Simulation summary

crystal, space group, case, theory, mean atomic volume [Å^3/atom], measured
Li5RuO4, C2/m, -, r2SCAN, 10.0, -
Cu4Al9Sb3O22F2, P-1, no spin, r2SCAN+rVV10, 10.0, -
Zn3Bi, "P-1, #2", -, r2SCAN+rVV10, 19.9, -
CoF3, "Pnma, #62", -, r2SCAN+U, 12.3, CoF3 (R-3c): volume 12.09 Å³/atom (diffraction)
CuPtMo2S6, "C2/m, #12", -, r2SCAN+rVV10, 17.4, -
BaGd2PdO5, "P4/mbm, #127", -, r2SCAN, 14.3, volume 14.25 Å³/atom (diffraction)
CaB2O4, "Pccn, #56", -, r2SCAN, 9.1, volume 10.35 Å³/atom (diffraction)
BaGa5Si3, "Pbcm, #57", -, r2SCAN, 21.3, -
Ga2(CN2)3, "R-3c, #167", -, r2SCAN+rVV10, 11.2, -
BaTiSe3, "Cmc2_1, #36", -, r2SCAN, 26.4, -
ZrTiGe2N5, "P2_1/m, #11", -, r2SCAN, 11.9, -
BiAl2Se5, "C2/m, #12", -, r2SCAN+rVV10, 27.0, -
Cr2SnTe5, "P2_1/m, #11", -, r2SCAN+rVV10, 28.3, -
BaHg2(AsO4)2, "P-1, #2", -, r2SCAN, 14.3, -
Cr8B, "P-4m2, #115", -, r2SCAN, 11.9, -
Cu2GaAlS4, "I-4, #82", -, r2SCAN, 18.5, -